First-principles data

Fe20Zn2AlC6 in Fm-3m
functional: DFT (PBE)
lattice constant a: 10.51 Å

PbSiSb₂ in R3m, rhombohedral
functional: PBE+D3(BJ)
volume: 34.8 Å³/atom

antimony tritelluride in R3̄m, rhombohedral, under biaxial strain of -1.5% in the (0001) plane
functional: PBE+D3(BJ)
lattice constant a: 4.210 Å
lattice constant c: 30.30 Å
density: 6.709 g/cm³
mean distance to the nearest neighbour: 3.021 Å
shortest distance from Sb to its first shell of neighbours: 2.991 Å
longest distance from Sb to its first shell of neighbours: 3.138 Å
measured: unstrained Sb2Te3 (R-3m): density 6.5 g/cm³ (300 K); unstrained Sb2Te3 (tetradymite, R-3m): a = 4.264, c = 30.458 Å (298 K)

WSiC2 in P3m1
functional: DFT (PBE)
calculated band gap: 0.00 eV

NbW₃S₄Se₄ in Pm, monoclinic, +1.5% axial strain along [010] at fixed cross-section
functional: r²SCAN+D3(BJ)
calculated band gap: 0.00 eV

Ag5PS4I2 in Amm2
functional: r²SCAN+D3(BJ)
volume: 23.6 Å³/atom

ZnCdSn₂O₆ in Cm, monoclinic, -1.5% axial strain in the [001] direction
functional: DFT (PBE)
lattice constant a: 11.67 Å
lattice constant b: 3.279 Å
lattice constant c: 7.712 Å
density: 6.062 g/cm³
mean distance to the nearest neighbour: 2.053 Å
shortest distance from Cd to its first shell of neighbours: 2.131 Å

BaTaO3 in Pm-3m
functional: AM05
volume: 13.5 Å³/atom

RuNi₂Cu₂ in C2/m, monoclinic, under biaxial strain of -3% in the (100) plane
functional: DFT (PBEsol)
lattice constant a: 7.939 Å
lattice constant b: 3.440 Å
lattice constant c: 5.490 Å
density: 10.25 g/cm³
mean distance to the nearest neighbour: 2.433 Å
shortest distance from Ni to its first shell of neighbours: 2.430 Å

cubic SRO in Pm3̄m, cubic
functional: DFT-LDA
density of states within about 0.2 eV of the Fermi level: 0.820 states/eV per atom
spin polarisation near the Fermi level: 10.35 %
largest spin moment on one atom: 0.577 μB
measured: SrRuO3 (perovskite, Pnma): ordered moment 1.4 μB (for Ru, neutron diffraction)

Sr₂Pb₂O₃S in Fmm2, orthorhombic, under biaxial strain of -0.8% in the (001) plane
functional: DFT-LDA
calculated band gap: 0.69 eV

K₈SeO₃ in Pm3̄m, cubic
functional: DFT (PBE)
density: 2.279 g/cm³
mean distance to the nearest neighbour: 2.930 Å
lattice constant a: 6.843 Å
mean distance from the O site to its 8 nearest neighbours: 2.912 Å

wurtzite aluminum nitride in P6₃mc, hexagonal
functional: DFT (PBEsol)
lowest optical phonon at the zone centre (negative if imaginary): 234.4 cm⁻¹

tetragonal perovskite barium titanium oxide, at 4 GPa
functional: PW91
enthalpy relative to the Pm-3m structure: -4.48 meV/atom

WCr₃O₈ in Cmmm, orthorhombic
functional: DFT (PBE)
density of states within about 0.4 eV of the Fermi level: 0.244 states/eV per atom
spin polarisation near the Fermi level: 81.72 %
largest spin moment on one atom: 2.698 μB

InGaAl2O6 in Cm, +3% biaxial strain in the (010) plane
functional: MACE-MPA-0 (machine-learned potential)
volume: 11.7 Å³/atom

Mg₂Br₃I in P3m1, trigonal
functional: GW (G₀W₀@PBE)
calculated smallest direct gap: 4.775 eV

In₃AlP₄ in P4̄3m, cubic, under biaxial strain of +2.4% in the (001) plane
functional: GW (G₀W₀@PBEsol)
calculated band gap: 1.43 eV
measured: In3AlP4 (alloy, P63mc): band gap 2.05 eV (nanostructure, 300 K, cathodoluminescence)

OsPt₂Ni in P4/mmm, tetragonal
functional: r2SCAN meta-GGA
remark: doubtful
mean Fermi velocity: 3.533 10⁵ m/s

Pb₂ZrGeO₆ in Amm2, orthorhombic, under biaxial strain of -3.6% in the (100) plane
functional: PET-MAD-S 1.6 (machine-learned potential)
energy relative to the unstrained cell: 17.06 meV/atom
mean in-plane stress, positive in tension: -5.907 GPa

Hg₂SSe in P4̄m2, tetragonal
functional: DFT (PBE)
lowest optical phonon at the zone centre (negative if imaginary): 20.87 cm⁻¹

cubic gallium(III) nitride, +2.25% axial strain in the [001] direction
functional: DFT-LDA
mean electronic relative permittivity: 6.213
long-wavelength refractive index (mean over directions): 2.493
measured: unstrained GaN (zinc blende, F-43m): electronic permittivity 5.35 (single crystal, 300 K); unstrained GaN (zincblende, F-43m): refractive index 2.5 (at 413 nm)

Cs₂InBiBrCl₅ in I4mm, tetragonal, -1.5% axial strain in the [001] direction
functional: DFT (PBE)
mean transverse strain: 0.164 %

HfSn₃O₈ in P4̄2m, tetragonal
functional: r2SCAN meta-GGA
volume: 11.3 Å³/atom